Formula & Symmetry & Case & Theory & Remark & Result & experiment \\
\hline
PbZn & P-6m2, #187 & - & DFT (PBEsol) & without LO-TO splitting & highest zone-center phonon frequency 142 cm⁻¹ & - \\
Co2MoB4 & Immm, #71 & +1.5% (010) biaxial strain & PET-MAD-S 1.6 (machine-learned potential) & - & volume 8.2 Å³ per atom & unstrained Co2MoB4 (Immm): volume 8.34 Å³/atom (diffraction) \\
Cu2PI & P-6m2 & - & rev-vdW-DF2 & - & density of states within about 0.4 eV of the Fermi level 0.389 states/eV per atom & - \\
Ni2FeMo & P4/mmm & - & DFT (PBE) & - & net magnetic moment 0.85 μB per atom & - \\
FeBiO3 & R3c, #161 & (0001)-plane biaxial strain: +1%, cell clamped out of plane & DFT (PBE) & not the ground state & net magnetic moment 0.86 μB per atom & FeBiO3 (perovskite): saturation moment per atom 0.01 μB (in a saturating field, 5 K, weak ferromagnetism of canted antiferromagnet, epitaxial film, SQUID magnetometry) \\
Ta2LaKO6 & P4/mmm, #123 & - & DFT (PBE) & - & density 7.921 g/cm³; mean distance to the nearest neighbour 2.183 Å; lattice constant a 4.068 Å; lattice constant c 8.055 Å; mean distance from the Ta site to its 6 nearest neighbours 2.031 Å & - \\
Zr3HfO8 & Pmmm, #47 & at 9 GPa & DFT (PBE) & - & volume 10.7 Å³ per atom & - \\
SnGeO4 & I-4m2, #119 & - & DFT (PBE) & - & shear modulus (Hill average) 62.53 GPa; Young's modulus (Hill average) 165.2 GPa; elastic constant C11 275.1 GPa; elastic constant C12 74.68 GPa; elastic constant C13 116.1 GPa & - \\
SnC & P6_3mc, #186 & - & DFT (PBE) & doubtful & mean electronic relative permittivity 10.90 & - \\
MnTaB2 & Amm2, #38 & - & DFT (PBEsol) & - & formation energy -0.61 eV per atom & - \\
Al2Ga2N3Sb & P3m1, #156 & - & PET-OMat-S (machine-learned potential) & - & lowest optical phonon at the zone centre (negative if imaginary) 42.60 cm⁻¹ & - \\
Al2NiNb & I-4m2, #119 & +1.5% (001) biaxial strain & DFT (r2SCAN) & - & calculated band gap 0.00 eV & - \\
Ga3AsP2O12 & C2, #5 & +1.6% (100) biaxial strain & DFT (PBEsol) & - & volume 13.5 Å³ per atom & - \\
MnP2FeO6 & R3, #146 & - & DFT (PBE) & - & volume 15.5 Å³ per atom & - \\
LaNaO2 & R-3m, #166 & - & PBE+D3 & - & volume 16.2 Å³ per atom & - \\
V5B2As & I4/mcm & - & DFT (PBE) & - & formation energy -0.70 eV per atom & - \\
B2NP & P-6m2 & - & vdW-DF & - & volume 13.5 Å³ per atom & - \\
Cr2NbSi6 & C222, #21 & - & DFT (PBEsol) & - & volume 12.7 Å³ per atom & - \\
WN & P6_3/mmc, #194 & -3% (0001) biaxial strain & DFT (PBE) & - & density of states within about 0.2 eV of the Fermi level 0.339 states/eV per atom; energy relative to the unstrained cell 49.25 meV/atom; mean in-plane stress, positive in tension -26.81 GPa & - \\
Al2TaTi & Pmmm, #47 & - & SevenNet-0 (machine-learned potential) & without LO-TO splitting & highest zone-center phonon frequency 299 cm⁻¹ & - \\
Nb2TaMoP4 & P-6m2 & - & MACE-MPA-0 (machine-learned potential) & - & bulk modulus 209 GPa & - \\
4H-SiC & P63mc & +3% biaxial strain in the (0001) plane & DFT (PBEsol) & - & energy relative to the unstrained cell 32.35 meV/atom; mean in-plane stress, positive in tension 15.81 GPa & - \\
TiSeTe & - & sheet & DFT (LDA) & - & electron affinity 5.64 eV & - \\
GaInSSe & R3m, #160 & under uniaxial strain of -3% in the [11-20] direction & r2SCAN+D3(BJ) & - & hole mass (harmonic mean over directions) 0.355 m_e; energy relative to the unstrained cell 6.409 meV/atom; uniaxial stress, positive in tension -2.703 GPa & - \\